DFT results

Task: estimate the DFT (r2SCAN) result for Sc3InN4 (Pm-3m).
Answer: energy of formation -1.58 eV per atom

Q: What does EAM (force field) give for FeCo₃ (Pmm2, orthorhombic) (biaxially strained by -0.5% in the (001) plane)?
A: The volume is 11.1 Å³ per atom.

Q: What does DFT (PBE) give for ScGa2Al3N6 (Cm)?
A: The mean electron mass is 0.27 electron masses.

Task: estimate the PET-OMat-S (machine-learned potential) result for CsCl-type AuMg.
Answer: longitudinal speed of sound in a polycrystal 3.490 km/s, transverse speed of sound in a polycrystal 1.786 km/s and elastic Debye temperature 227.2 K

Task: estimate the HSE03 result for BiGe₂SbTe₅ (P3m1, trigonal).
Answer: computed band gap 0.73 eV

Task: estimate the rSCAN result for a free-standing 2D crystal of Bi₂Sb₄Te₉ (biaxially strained in plane by -1%).
Answer: electron affinity 4.25 eV

Task: estimate the DFT (PBE) result for Ag₂AuSn (Pm, monoclinic).
Answer: energy of formation -0.06 eV per atom

Q: What does LCBOP (force field) give for a free-standing 2D crystal of C (biaxially strained in plane by -2.4%) (remark: without LO-TO splitting)?
A: The top optical phonon is 1729 cm⁻¹.

Task: estimate the DFT (PBEsol) result for In₂AsN (Cm, monoclinic).
Answer: density 6.336 g/cm³, mean distance to the nearest neighbour 2.282 Å, lattice constant a 6.788 Å, lattice constant b 11.63 Å, lattice constant c 6.342 Å and β of the conventional cell 90.16 °

Task: estimate the MACE-MPA-0 (machine-learned potential) result for Al₄HfZrC₅ (R3m, rhombohedral) (+1.6% biaxial strain parallel to (0001), zero out-of-plane strain).
Answer: energy relative to the unstrained cell 8.820 meV/atom and mean in-plane stress, positive in tension 6.882 GPa

Task: estimate the PW91 result for a free-standing 2D crystal of WTiMoS₆.
Answer: computed band gap 0.32 eV

Task: estimate the AM05 result for Ti₃Nb₂Ru₅ (P2/m, monoclinic) (+1.6% strain applied along the [100] axis).
Answer: computed band gap 0.00 eV

Q: What does MACE-MPA-0 (machine-learned potential) give for Mg₃Cd₅S₇Se (P3m1, trigonal)?
A: The volume is 25.6 Å³ per atom.

Task: estimate the PW91 result for ZrMoN₂ (P3̄m1, trigonal).
Answer: density of states within about 0.2 eV of the Fermi level 0.317 states/eV per atom and mean Fermi velocity 3.584 10⁵ m/s

Q: What does r2SCAN+rVV10 give for rammelsbergite (NiAs₂) (Pnnm, orthorhombic) (biaxially strained by -1.6% in the (001) plane)?
A: The density of states within about 0.2 eV of the Fermi level is 0.340 states/eV per atom.

Q: What does DFT (PBE) give for Zn₂GeSiN₄ (P2₁, monoclinic) (-1% strain applied along the [100] axis)?
A: The volume is 11.1 Å³ per atom.

Task: estimate the DFT (PBE) result for CdMgS₂ (R3m, rhombohedral).
Answer: volume 24.5 Å³ per atom

Q: What does DFT-LDA give for TaNbSiGe (Pmm2, orthorhombic)?
A: The density of states within about 0.2 eV of the Fermi level is 0.384 states/eV per atom.

Task: estimate the GLLB-SC result for ScGa₂BAs₄ (Pm, monoclinic).
Answer: computed smallest direct gap 0.587 eV

Q: What does r2SCAN+rVV10 give for YScGaN₃ (I4mm, tetragonal)?
A: The volume is 12.2 Å³ per atom.

Q: What does PET-MAD-S 1.6 (machine-learned potential) give for a free-standing 2D crystal of SnBi₂Te₄ (in the unit cell of GeBi₂Te₄) (remark: without LO-TO splitting)?
A: The top optical phonon is 149 cm⁻¹.

Task: estimate the DFT (PBE) result for Hf5ZrN6 (P-6m2) (-3.6% biaxial strain in the (11-20) plane).
Answer: lattice constant a 3.089 Å, lattice constant c 15.77 Å, density 13.24 g/cm³, mean distance to the nearest neighbour 2.192 Å, shortest distance from Zr to its first shell of neighbours 2.214 Å and longest distance from Zr to its first shell of neighbours 2.271 Å

Task: estimate the DFT (r2SCAN) result for Ta₃C₂Si (P6₃/mmc, hexagonal) (-1.5% biaxial strain parallel to (0001), zero out-of-plane strain).
Answer: density of states within about 0.4 eV of the Fermi level 0.418 states/eV per atom, energy relative to the unstrained cell 10.28 meV/atom and mean in-plane stress, positive in tension -9.149 GPa

Task: estimate the rev-vdW-DF2 result for senarmontite (Sb₂O₃).
Answer: lowest optical phonon at the zone centre (negative if imaginary) 56.39 cm⁻¹

Task: estimate the rev-vdW-DF2 result for CrPI (P-6m2) (on the lattice of MoPI).
Answer: net moment 0.81 μB per atom

Task: estimate the MACE-MPA-0 (machine-learned potential) result for half-Heusler HoAuSn.
Answer: volume 25.2 Å³ per atom
In experiments on it, the volume is 24.22 Å³/atom (diffraction).

Q: What does HSE06@PBE give for NaAgH₂O₂ (Pma2, orthorhombic)?
A: The computed smallest direct gap is 2.755 eV.

Task: estimate the DFT (PBE) result for WTi₃O₈ (Cmmm, orthorhombic).
Answer: density of states within about 0.4 eV of the Fermi level 0.492 states/eV per atom

Q: What does DFT (PBEsol) give for fluorite PrO₂ (Fm3̄m, cubic) (at 12 GPa)?
A: The density of states within about 0.2 eV of the Fermi level is 2.448 states/eV per atom, the mean Fermi velocity is 0.496 10⁵ m/s, the spin polarisation near the Fermi level is 100 % and the largest spin moment on one atom is 1.096 μB.
As measured, PrO2 (Fm-3m) at ambient pressure has an ordered moment of 0.6 μB (for Pr, low temperature, approximate value).

Q: What does DFT (PBE) give for TiNiSi₂ (P4/mmm, tetragonal)?
A: The density of states within about 0.2 eV of the Fermi level is 0.478 states/eV per atom, the mean Fermi velocity is 4.166 10⁵ m/s, the shear modulus (Hill average) is 44.34 GPa, the Young's modulus (Hill average) is 121.5 GPa, the elastic constant C11 is 193.1 GPa and the elastic constant C12 is 161.9 GPa.

Task: estimate the DFT (PBEsol) result for InSnO₃Br (Pmmm, orthorhombic) (+2.4% biaxial strain parallel to (001), zero out-of-plane strain).
Answer: mean distance to the nearest neighbour 2.146 Å, shortest distance from In to its first shell of neighbours 2.008 Å and longest distance from In to its first shell of neighbours 2.008 Å

Task: estimate the PET-MAD-S 1.6 (machine-learned potential) result for ZrCuSi2 (P4/nmm) (-3% biaxial strain in the (001) plane, other dimensions held) (remark: without LO-TO splitting).
Answer: top optical phonon 404 cm⁻¹